DFT results

PBEsol predicts that TiTaAl4 in Amm2 has a mean atomic volume of 15.6 Å3/atom.
PBEsol predicts that NbWSi4 in C2/m has a mean atomic volume of 13.9 Å3/atom.
AM05 gives LaB2O4Cl in P-1 a mean atomic volume of 13.4 Å3/atom. In experiments on it, the volume is 13.53 Å³/atom (diffraction).
PBE+D3(BJ) predicts that NbS2 in R-3m has a mean atomic volume of 18.8 Å3/atom.
PBEsol predicts that In2Ga3AlSb4As2 in Cm has a mean atomic volume of 28.4 Å3/atom.
PBEsol gives TiTaRuCo in P4mm a mean atomic volume of 14.1 Å3/atom.
r²SCAN gives HfW2ZrSi4 in Pm a mean atomic volume of 15.7 Å3/atom.
LDA gives CdHgTe2 in R3m a mean atomic volume of 33.5 Å3/atom.
PBE+D3(BJ) gives MoSeTe in Pm a mean atomic volume of 22.3 Å3/atom.
PBEsol gives HfSiO4 in P2/c a mean atomic volume of 11.1 Å3/atom. In experiments on HfSiO4 (I41/amd), the volume is 10.73 Å³/atom (diffraction).
rVV10 predicts that CdCl2-type CoCl2 in R-3m has a mean atomic volume of 20.8 Å3/atom. When it is measured, the volume is 21.09 Å³/atom (diffraction).
PBEsol predicts that AgFeAs in P4/nmm has a mean atomic volume of 14.8 Å3/atom.